Computed values

K2HfO3 (Cmcm) by r²SCAN0 (remark: without LO-TO splitting) → highest-frequency Γ mode without LO–TO splitting 766 1/cm
Li4Al2Ti5Nb4O25 (P1) by r2SCAN (remark: without LO-TO splitting) → highest-frequency Γ mode without LO–TO splitting 1012 1/cm
Ca2AlTaN4 (I-4) by HSE06 (remark: without LO-TO splitting) → highest-frequency Γ mode without LO–TO splitting 876 1/cm
Sn2B3N3F4 (P1) by HSE06 (remark: without LO-TO splitting) → highest-frequency Γ mode without LO–TO splitting 1384 1/cm
Ca2AgO3 (P-1) by r2SCAN (remark: without LO-TO splitting) → highest-frequency Γ mode without LO–TO splitting 491 1/cm
ordered Cd0.5Zn0.5P2 (P41) by HSEsol (remark: without LO-TO splitting) → highest-frequency Γ mode without LO–TO splitting 495 1/cm
pyrochlore La2Ti2O7 (Fd-3m) by HSE06 (remark: without LO-TO splitting) → highest-frequency Γ mode without LO–TO splitting 733 1/cm
ZrSi2O6 (C2/c) by r2SCAN (remark: without LO-TO splitting) → highest-frequency Γ mode without LO–TO splitting 1110 1/cm
AlN (Fm-3m) by r²SCANh (remark: without LO-TO splitting) → highest-frequency Γ mode without LO–TO splitting 474 1/cm; vs observed: AlN (F-43m): highest zone-centre phonon 646 cm⁻¹ (film, infrared spectroscopic ellipsometry)
La3Re5O22 (R-3) by r²SCAN0 (remark: without LO-TO splitting) → highest-frequency Γ mode without LO–TO splitting 1149 1/cm
Al4SiTe4 (I-4) by HSEsol (remark: without LO-TO splitting) → highest-frequency Γ mode without LO–TO splitting 440 1/cm
BeS2 (Pa-3) by HSE06 (remark: without LO-TO splitting) → highest-frequency Γ mode without LO–TO splitting 542 1/cm
Al5O3(PO4)3 (C2) by r2SCAN (remark: without LO-TO splitting) → highest-frequency Γ mode without LO–TO splitting 1233 1/cm
SrSiTeO6 (P312) by r2SCAN (remark: without LO-TO splitting) → highest-frequency Γ mode without LO–TO splitting 759 1/cm
MoB2O6 (C2) by HSE06 (remark: without LO-TO splitting) → highest-frequency Γ mode without LO–TO splitting 1471 1/cm
La3Sc2Ga3O12 (Ia-3d) by r²SCANh (remark: without LO-TO splitting) → highest-frequency Γ mode without LO–TO splitting 714 1/cm